Calculated properties

Q: What does HSE06 give for ThCs2Cl6 (Fm-3m)?
A: The calculated band gap E_g is 6.6 eV.

Q: What does SG4 give for Pd2AgCu9Sn4 (Pm)?
A: The N(E) within ~0.4 eV of E_F is 0.302 states/eV per atom.

Q: What does mTASK give for the (100) surface of Al2PAs (Pca21) (10.2 Å film)?
A: The electron affinity χ is 3.4 eV.

Task: estimate the LDA result for v_Cd[0] (site 8 of 8) in Cd8S4SeTe3 (P1) (cell size N_atoms = 32).
Answer: calculated width of the largest electronic gap close to E_F 0.505 eV and calculated E_LUMO − E_HOMO 0.000 eV

Q: What does r²SCAN give for an In2Pd4LaMg(11-20) slab (R-3m) (11.3 Å thin film)?
A: The surface energy per unit area is 1.1 J m-2.

Task: estimate the r2SCAN+D3(BJ) result for Sb_S (site 2 of 2) in InSc3S6 (R3) (on 1 of 24 sublattice sites) (remark: doubtful: it includes the strain energy of another functional's geometry).
Answer: substitution energy 3.5 eV

Task: estimate the GGA-PBEsol result for In_Cu in AlCuPt2 (P4/mmm) (on 1 of 8 sublattice sites).
Answer: N(E) within ~0.4 eV of E_F 0.220 states/eV per atom

Task: estimate the r²SCAN result for a cadmium oxide(110) slab (I4/mcm) (10.8 Å thin film).
Answer: calculated band gap E_g 0.4 eV
Measurements on bulk CdO (Fm-3m) find a band gap of 0.8 eV.

Q: What does HSE06 give for a potassium tantalate(11-20) slab (R-3) (8.1 Å thin film)?
A: The ionization potential is 7.5 eV.

Task: estimate the GGA-PBEsol result for Cu2YLaO4 (P-3m1).
Answer: frequency of the lowest Γ-point optical mode (negative values denote imaginary frequencies) 32.98 cm⁻¹

Task: estimate the r²SCAN result for an Al2MoWN4(11-20) slab (P3m1) (4.5 Å thin film).
Answer: surface energy per unit area 1.8 J m-2

Task: estimate the GGA-PBEsol result for Bi_Sn (9-fold site) in Sn4La10O3 (I4/mmm) (on 1 of 8 sublattice sites).
Answer: substitution energy -0.3 eV

Task: estimate the r²SCAN result for Al5Rh4Ru (P4/mmm).
Answer: average volume per atom 13 Å³ per atom

Task: estimate the PET-MAD-S 1.6 (machine-learned potential) result for Sn3In (I4/mmm) (remark: doubtful: it relaxed to a cell whose proportions differ from the given one's by over 8%).
Answer: E_f 0.2 eV per atom

Q: What does vdW-DF2 give for a Co6V7(10-11) slab (R-3m) (4.0 Å thin film)?
A: The N(E) within ~0.2 eV of E_F is 1.826 states/eV per atom.

Task: estimate the HSE06 result for a SnIrY(001) slab (Pnma) (4.0 Å thin film).
Answer: workfunction 3.1 eV